We ran r2SCAN on the MnCoNiGe(110) surface [#216] and found that its surface energy per unit area is 1.66 J/m2. We ran r2SCAN on ZnAl2SiN4 [#7] and found that its volume is 10.3 Å^3/atom. When ZnAu2O4 [#70] is calculated with r2SCAN, the bulk modulus is 100 GPa. When the baddeleyite TiO2(11-1) surface is calculated with r2SCAN, the surface energy per unit area is 1.02 J/m2. In the lab, TiO2 (rutile, P42/mnm) shows a mean surface energy of 2.2 J/m² (calorimetry). When the K2InCr2HfSe8(100) surface [#5] is calculated with r2SCAN, the Ead of H using r²SCAN is 0.10 eV, the DFT-r2SCAN OH adsorption energy is 0.68 eV and the atomic hydrogen adsorption energy minus OH adsorption energy from the r²SCAN meta-GGA is -0.58 eV. We ran the study of a defect in DD-RSH-CAM (with r2SCAN+rVV10's lattice and size correction) on a H interstitial defect (H_i) in Be3B7N7Te3 [#2] and found that its DD-RSH-CAM donor transition level below the conduction band minimum is 1.96 eV, its DD-RSH-CAM acceptor ionisation energy of the defect, measured from the valence band edge is 1.10 eV, its deepest defect level from the nearest band edge (DD-RSH-CAM) is 1.10 eV and its DD-RSH-CAM defect formation energy of the +1 hydrogen interstitial at the valence band edge (relative to gaseous H2) is 1.12 eV. We ran r2SCAN on SnF2 [Pbcn] and found that its ΔHf is -2.41 eV/atom. When SnF2 (C2/c) is measured, the formation enthalpy is -2.322 eV per atom (at 298 K, by solution calorimetry). We ran DD-RSH-CAM with spin-orbit coupling on ThMo6Se6S2 [#148] and found that its computed band gap is 1.13 eV. When LiBa3AlSb2Se2 [#10] is calculated with r2SCAN, the density ρ is 4.72 g cm⁻³, the formation energy ΔEcp relative to the most competing phases is 1 meV per atom and the cohesive energy is 3.90 eV/atom. When Ac2O2Te [I4/mmm] is calculated with r2SCAN, the density ρ is 8.24 g cm⁻³, the formation energy ΔEcp relative to the most competing phases is -242 meV per atom and the cohesive energy is 6.28 eV/atom. When LuYO3 [#194] is calculated with r2SCAN+rVV10, the bulk modulus is 155 GPa. We ran r2SCAN on TiFeCoAl [#216] and found that its volume is 11.9 Å^3/atom.